{"formula": "V54O", "sg": "P-4m2", "case": "spin-unpolarized", "xc": "DFT (r2SCAN)", "V/N [Å³ per atom]": 13.2}
{"formula": "PdV2O6", "sg": "P-1", "xc": "DFT (r2SCAN)", "V/N [Å³ per atom]": 11.5}
{"formula": "AuSi31", "sg": "Cm", "xc": "r2SCANh", "V/N [Å³ per atom]": 20.1}
{"formula": "silver orthothiophosphate", "sg": "Pmn2_1", "xc": "r2SCAN+rVV10", "V/N [Å³ per atom]": 20.9, "experiment": "volume 21.32 Å³/atom (diffraction)"}